{"formula": "hexagonal Al3PdNb2", "sg": "P6_3/mmc", "xc": "PBEsol", "atomic volume [A^3/atom]": 15.4}
{"formula": "tetragonal Ni2PdCo3", "sg": "P4/mmm", "xc": "r2SCAN", "atomic volume [A^3/atom]": 11.5}
{"formula": "monoclinic VOBr2I", "sg": "C2/m", "xc": "r2SCAN+D3(BJ)", "atomic volume [A^3/atom]": 24.7}
{"formula": "Sn8Ge4Pb3Si", "sg": "Pm", "xc": "r2SCAN", "atomic volume [A^3/atom]": 31.9}
{"formula": "tetragonal Sn4Ni", "sg": "P4/nbm", "xc": "MACE-MPA-0 (machine-learned potential)", "atomic volume [A^3/atom]": 23.4}
{"formula": "orthorhombic FeGdC2", "sg": "Amm2", "xc": "MACE-MPA-0 (machine-learned potential)", "atomic volume [A^3/atom]": 12.5}
{"formula": "monoclinic NiZr2GeSi", "sg": "C2/m", "xc": "r2SCAN", "atomic volume [A^3/atom]": 16.4}
{"formula": "trigonal Ni3Ti2Si4", "sg": "P-3m1", "xc": "PBEsol", "atomic volume [A^3/atom]": 13.9}
{"formula": "monoclinic MnB2 (manganese diboride)", "sg": "C2/m", "xc": "r2SCAN", "atomic volume [A^3/atom]": 7.5, "experiment": "MnB2 (P6/mmm): volume = 7.93 Å³/atom (diffraction)"}
{"formula": "hexagonal GaBa6Sb2", "sg": "P-62m", "xc": "r2SCAN", "atomic volume [A^3/atom]": 42.2}
{"formula": "CuAl2-type CuIn2", "xc": "MACE-MPA-0 (machine-learned potential)", "atomic volume [A^3/atom]": 20.3}
{"formula": "trigonal Al2Nd2SiGe3", "sg": "P3m1", "xc": "PBEsol", "atomic volume [A^3/atom]": 21.0}
{"formula": "BaLiBiTe3", "sg": "P21/m", "xc": "HSE06", "atomic volume [A^3/atom]": 34.7}
{"formula": "Hf2ZrCrN4", "sg": "Pmmm", "xc": "HISS", "atomic volume [A^3/atom]": 11.1}
{"formula": "VPt2S3Se3", "sg": "Cm", "xc": "r2SCAN+D3(BJ)", "atomic volume [A^3/atom]": 19.8}
{"formula": "UNI", "sg": "P4/nmm", "xc": "PBEsol", "atomic volume [A^3/atom]": 23.1, "experiment": "volume = 24.43 Å³/atom (diffraction)"}